Crystal  Space group  Case  Theory  Remark  Result  experimental value
Zr3S  P6322  -  SevenNet-0 (machine-learned potential)  doubtful: it relaxed to a cell whose proportions differ from the given one's by over 8%  energy of formation -0.68 eV per atom  -
zinc-blende GaN  -  +3% biaxial strain in the (001) plane  optB88-vdW  -  volume 12.2 Å³ per atom  unstrained GaN (P63mc): volume = 11.52 Å³/atom (diffraction)
orthorhombic ZrSiO4  Cmmm  at 6 GPa  PW91  -  volume 10.3 Å³ per atom  ZrSiO4 (I41/amd) at ambient pressure: volume = 10.86 Å³/atom (diffraction)
tetragonal ordered Cd0.5Zn0.5S  P-4m2  +2% uniaxial strain along [110]  HSE06  -  computed smallest direct gap 2.324 eV  -
trigonal Zn5MgS6  P3m1  -  revPBE  -  energy of formation -0.85 eV per atom  -
2H-SiC  P63mc  at 10 GPa  MEAM (force field)  -  volume 9.9 Å³ per atom  SiC (P63mc) at ambient pressure: volume = 10.34 Å³/atom (diffraction)
rhombohedral CuAg3Cl2Br2  R-3m  at 1 GPa  MACE-MPA-0 (machine-learned potential)  -  volume 21.8 Å³ per atom  -
orthorhombic SnGe2SiO8  Pmmm  +1.5% biaxial strain in the (001) plane, other dimensions held  PBE  -  energy relative to the unstrained cell 8.296 meV/atom; mean in-plane stress, positive in tension 8.933 GPa  -
trigonal Ga6P5As  P3m1  +1% biaxial strain in the (0001) plane  PBE  -  lattice constant a 3.951 Å; lattice constant c 19.28 Å; density 4.130 g/cm³; mean distance to the nearest neighbour 2.404 Å; shortest distance from As to its first shell of neighbours 2.447 Å; longest distance from As to its first shell of neighbours 2.489 Å  -
SnPbI6  -  sheet, +4.8% biaxial strain in its plane  PBEsol  -  electron affinity 5.25 eV  -
AsSbSe3  R3m  -  LDA  -  bulk modulus 50 GPa  -
Mg2Cd4S3Te3  P3m1  on the lattice of Mg2Zn4S3Te3  PBEsol  -  mean distance to the nearest neighbour 2.483 Å; mean distance from the Cd site to its 4 nearest neighbours 2.583 Å  -
monoclinic MoNb3S8  Cm  -2.4% biaxial strain in the (100) plane  PBE+D3(BJ)  -  volume 17.3 Å³ per atom  -
Li8CrO6  R-3  -  PBEsol  -  density 2.829 g/cm³; mean distance to the nearest neighbour 1.903 Å; lattice constant a 5.309 Å; lattice constant c 14.69 Å; mean distance from the Cr site to its 6 nearest neighbours 1.961 Å  -
cubic IrSb3  Im-3  -0.8% uniaxial strain along [111]  PBEsol  -  computed band gap 0.18 eV  -
tetragonal InS  I4/mcm  -  PBE  -  volume 26.5 Å³ per atom  InS (Pnnm): volume = 23.29 Å³/atom (diffraction)
hexagonal Fe6HfGe6  P6/mmm  -  TPSS  -  density of states within about 0.4 eV of the Fermi level 0.741 states/eV per atom; spin polarisation near the Fermi level -15.97 %; largest spin moment on one atom 2.031 μB  ordered moment = 1.9 μB (for Fe, powder neutron diffraction at low temperature)
orthorhombic Mg3B2O6  Pnnm  -0.75% biaxial strain in the (010) plane  PBEsol  -  energy relative to the unstrained cell 1.213 meV/atom; mean in-plane stress, positive in tension -2.471 GPa  -
rhombohedral Ni3TeO6  R3  -  PBEsol  -  volume 10.2 Å³ per atom  volume = 10.37 Å³/atom (292 K, diffraction)
monoclinic CdZnSSe  Pm  -  PBE  -  mean electron mass 0.10 electron masses  -
InGaAl6N8  Pm  -  PET-MAD-S 1.6 (machine-learned potential)  -  lowest optical phonon at the zone centre (negative if imaginary) 104.0 cm⁻¹  -
rhombohedral perovskite AlLaO3  -  +1% biaxial strain in the (11-20) plane  mBJ  -  hole mass (harmonic mean over directions) 1.528 m_e  -
cubic CoZrP  F-43m  -  WC  -  mean electron mass 2.60 electron masses  -
BiScSeTe2  -  sheet, +2.4% uniaxial strain along a shortest lattice vector  HSEsol  -  ionization potential 5.83 eV  -
orthorhombic Ga3P2Sb  Imm2  -  MACE-MPA-0 (machine-learned potential)  -  shear modulus (Hill average) 37.59 GPa; Young's modulus (Hill average) 95.17 GPa; Poisson's ratio (Hill average) 0.266; Vickers hardness (empirical estimate) 5.676 GPa; longitudinal speed of sound in a polycrystal 5.044 km/s; transverse speed of sound in a polycrystal 2.849 km/s  -
YReOs2Si2  Cmmm  at 3 GPa  LDA  -  density of states within about 0.2 eV of the Fermi level 0.710 states/eV per atom  -
rhombohedral Mg4Cd3S4Se3  R3m  -2.4% biaxial strain in the (11-20) plane  PBEsol  doubtful: the differences between the cells may be largely numerical noise or rounding  hole mass (harmonic mean over directions) 0.451 m_e  -
monoclinic WSnO5  Pm  -  r²SCAN  -  energy of formation -1.94 eV per atom  -
rhombohedral SnGe4SiN8  R3m  -  GLLB-SC  -  computed smallest direct gap 3.213 eV  -
CsCl-type RuSi  Pm-3m  +3% biaxial strain in the (110) plane, other dimensions held  PW91  -  density of states within about 0.2 eV of the Fermi level 0.153 states/eV per atom; mean Fermi velocity 7.820 10⁵ m/s; energy relative to the unstrained cell 34.87 meV/atom; mean in-plane stress, positive in tension 14.03 GPa  -
RbLaS2  R-3m  +2% biaxial strain in the (0001) plane  r²SCAN  -  lowest optical phonon at the zone centre (negative if imaginary) 67.00 cm⁻¹  -
cubic CuAl  Pm-3m  at 8 GPa  r²SCAN  -  density of states within about 0.2 eV of the Fermi level 0.267 states/eV per atom  -